Calculated properties

With PBE, we obtain for Hg4CdSe4Te (Imm2) a formation energy of -0.27 eV/atom.
Calculations on a 2D slab of MoWTe4 (Pmma) (thickness of 3 layers) with HSE06 yield a calculated min. direct gap of 1.394 eV.
With rev-vdW-DF2, we obtain for GeSb2SeTe3 (R3m) a formation energy of -0.13 eV/atom.
With PBE, we obtain for a (010)-oriented Ni2GeSi surface (P2_1/m) (6.8 Å thick layer) a nearest-neighbor distance averaged over all atoms of 2.284 Å, a film thickness measured between the outermost atomic centers of 5.302 Å and a min. internuclear distance of 2.250 Å.
With PBE, we obtain for Se substituting for As (site 1 of 2) in In2AsSb (R3m) (12.5% Se) a unit cell dimension a of 4.561 Å, a c-axis length of 44.41 Å, a mean dopant–neighbour distance over the 4 closest atoms of 2.838 Å and a per-atom volume change ΔV/V0 of 1.197 %.
With r²SCAN, we obtain for a (110)-oriented zinc-blende cadmium(II) oxide surface (5.4 Å thick layer) (remark: doubtful: it includes the strain energy of another functional's geometry) a surface energy γ of 0.96 J/m2. As measured, CdO (Fm-3m) has a mean surface energy of 0.5 J/m² (rough surface enthalpy from heat of dissolution of powder, heat of solution calorimetry).
With HSE06@PBE, we obtain for the (110) surface of Ta2O5 (Cmmm) (3.7 Å film) a calculated min. direct gap of 4.689 eV. Measurements on bulk Ta2O5 (Amm2) find a band gap of 4.0 eV (powder, diffuse reflectance).
With r²SCAN, we obtain for a (001)-oriented ruthenium monoarsenide surface (Pnma) (6.3 Å thick layer) a work function Φ of 5.06 eV.
With AM05, we obtain for a neutral O vacancy (site 2 of 4) in WRu3O8 (P2/m) (24-atom cell, from the pure elements) (remark: doubtful: it includes the strain energy of another functional's geometry) a defect formation enthalpy ΔHf of 3.92 eV.
Calculations on Hf substituting for Sc (site 1 of 2) in Sc2GaAlO6 (R3) (1 in 8) with PBE (remark: doubtful: the moment doesn't fit the electron count, so bands are partly filled on this k-mesh) yield a net μ_spin per cell of 0.509 μ_B and a maximum spin magnetic moment on a single atom of 0.048 μ_B.
Calculations on Sn2ZnMg3Si2O12 (R3) with RPBE yield an average electron effective mass of 0.34 m_e.
Calculations on Ga3InSb4 (P-43m) with PBEsol yield an atomic volume of 30.0 Å3/atom.
With PBE, we obtain for a (10-10)-oriented film of molybdenum monophosphide (film thickness ~8 Å) a calculated band gap of 0.00 eV.
With PBEsol, we obtain for the point defect Ge_{Sn} in SnCu2Ag (Pmn2_1) (1 of 8 replaced) a substitution energy of 0.21 eV.
Calculations on a 2D slab of aluminium nitride with PBEsol yield an electron affinity (EA) of 2.10 eV.
Calculations on the (11-20) surface of hexagonal WO3 (P6/mmm) (12.4 Å film) with PBEsol yield a work function Φ of 6.24 eV. Measurements on WO3 (P21/c) find a work function of 6.8 eV (photoemission spectroscopy).
Calculations on a 2D slab of SnGeS2 (P2_1/m) (thickness of 2 layers) with rev-vdW-DF2 yield a VBM depth below vacuum of 4.95 eV.
With PBE, we obtain for the (100) surface of β-Ga2O3 (C2/m) (17.9 Å film) an electron affinity (EA) of 4.96 eV. When it is measured, the electron affinity is 4 eV (single crystal, (100) face, photoemission spectroscopy).
Calculations on beta-NaFeO2-type magnesium silicon nitride with r²SCAN (remark: doubtful: it includes the strain energy of another functional's geometry) yield a formation energy of -1.42 eV/atom.
With LDA, we obtain for a sheet of BiSbSe3 (R3m) (3 layers) a VBM depth below vacuum of 5.47 eV.
Calculations on the point defect Ni_{Si} in titanium monosilicide (Cmmm) (1 of 16 replaced) with r²SCAN yield a DOS within ~0.4 eV of EF of 0.566 states/eV per atom.
Calculations on the point defect v_{Nb}^0 in NbTaLi2O6 (R3) (relative to the pure elements, supercell of 40 atoms) with r²SCAN (remark: doubtful: it includes the strain energy of another functional's geometry) yield a defect formation enthalpy ΔHf of 18.50 eV.
Calculations on the (110) surface of galena (PbS) (Fm-3m) (10.6 Å film) with PW91 yield an electron affinity (EA) of 4.32 eV. When PbS (Fm-3m) is measured, the electron affinity is 4.6 eV (300 K).
Calculations on CdMgSSe (Pmm2) with PBEsol yield an atomic volume of 25.3 Å3/atom.